Simulation summary

When trigonal Cs1 Cu1 Mo2 O8 in P-3m1 is calculated with hybrid DFT (HSE06), the calculated band gap is 2.36 eV.

We ran DFT (PBE) on hexagonal N4 Si2 W1 in P6_3/mmc and found that its calculated band gap is 2.00 eV.

We ran DFT (r2SCAN) on cubic Be2 Pt1 Rh1 in Fm-3m and found that its calculated band gap is 0.00 eV.

When orthorhombic In1 Pt2 Th2 in Immm is calculated with DFT (r2SCAN), the calculated band gap is 0.00 eV.

We ran r2SCANh on melilite-type Sr2ZnGe2O7 and found that its calculated band gap is 4.74 eV. Experiment gives it a band gap of 4.31 eV (powder, 295 K, diffuse reflectance).

We ran DFT (r2SCAN) on Sn3IrI3 in I4132 and found that its calculated band gap is 0.00 eV.

When CH5PO in C2/m is calculated with HSE06+D3, the calculated band gap is 3.84 eV.

When tetragonal Bi1 Cd1 I1 O2 in I4mm is calculated with r2SCAN+D4, the calculated band gap is 2.12 eV. In experiments on Bi1 Cd1 I1 O2 (alloy, I4/mmm), the band gap is 2.52 eV (nanostructure, optical absorption edge).

When K2AgAsBr6 in Fm-3m is calculated with r2SCAN+rVV10, the calculated band gap is 0.84 eV.

When tetragonal LiAuF4 (lithium tetrafluoroaurate) in P4/mcc is calculated with DD-r2SCANH with spin-orbit coupling, the calculated band gap is 7.72 eV.

We ran hybrid DFT (HSE06) on cubic Al1 Ca1 F6 Rb1 in F-43m and found that its calculated band gap is 9.59 eV.

When rhombohedral Ca4 Mn3 O7 in R3 is calculated with r2SCAN+U, the calculated band gap is 3.17 eV.

When triclinic Cr1 Cu2 Fe1 S4 in P1 is calculated with DFT (r2SCAN), the calculated band gap is 0.61 eV.

We ran DFT (PBE) on tetragonal Mo9 P1 in P4/m and found that its calculated band gap is 0.00 eV.

We ran hybrid DFT (HSE06) on monoclinic Br3 Cl1 Zr2 in Pm and found that its calculated band gap is 1.19 eV.

When ilmenite-type lithium metaarsenate in R-3 is calculated with hybrid DFT (HSE06), the calculated band gap is 6.00 eV.

We ran DD-r2SCANH with spin-orbit coupling on rhombohedral Cd1 I4 La2 S2 in R-3m and found that its calculated band gap is 3.54 eV.

When monoclinic Hf2 O6 Ti1 in P2_1/c (spin-paired calculation) is calculated with hybrid DFT (HSE06), the calculated band gap is 4.15 eV.

When monoclinic La1 S4 Y1 in P2_1 is calculated with r2SCAN+rVV10, the calculated band gap is 0.70 eV.

When orthorhombic Ag2S (silver sulfide) in Cmcm is calculated with hybrid DFT (HSE06), the calculated band gap is 1.79 eV. In the lab, Ag2S (P21/c) shows a band gap of 1.0 eV (diffuse reflectance spectroscopy).

We ran r2SCAN+D4 on monoclinic Au1 F1 Hg1 S1 in C2/c and found that its calculated band gap is 1.08 eV.

When rhombohedral KBrO3 (potassium bromate) in R3m is calculated with hybrid DFT (HSE06), the calculated band gap is 5.17 eV.

When monoclinic Be2 Br1 I3 in C2 is calculated with hybrid DFT (HSE06), the calculated band gap is 4.99 eV.

When rhombohedral Ag1 F6 Ga1 Tl2 in R-3m is calculated with hybrid DFT (HSE06), the calculated band gap is 4.94 eV.

When D022 tantalum trialuminide is calculated with DFT (r2SCAN), the calculated band gap is 0.00 eV. In the lab, it shows a band gap of 0 eV (metallic, no gap).

We ran r2SCAN+U on tetragonal Ba1 Co2 Na1 O4 in I-4 and found that its calculated band gap is 1.40 eV.

We ran hybrid DFT (HSE06) on monoclinic Bi1 Cs1 In1 Sb1 in C2/m and found that its calculated band gap is 0.33 eV.

We ran DFT (r2SCAN) on Hg2B2O5 in P-1 and found that its calculated band gap is 2.73 eV.

When chalcopyrite cadmium silicon arsenide is calculated with hybrid DFT (HSE06), the calculated band gap is 1.51 eV. When CdSiAs2 (I-42d) is measured, the band gap is 1.55 eV (chalcopyrite, at Γ).

When orthorhombic Fe2 La1 O6 Pr1 in Pmc2_1 is calculated with r2SCAN+U (remark: 4f levels left out), the calculated band gap is 2.70 eV.

When γ-tellurium dioxide in P2_12_12_1 is calculated with DD-r2SCANH with spin-orbit coupling, the calculated band gap is 4.88 eV. Experiment gives TeO2 (α, P41212) an optical gap of 3.75 eV.

When Li2TaNbO4 in P-6m2 is calculated with DFT (r2SCAN), the calculated band gap is 1.70 eV.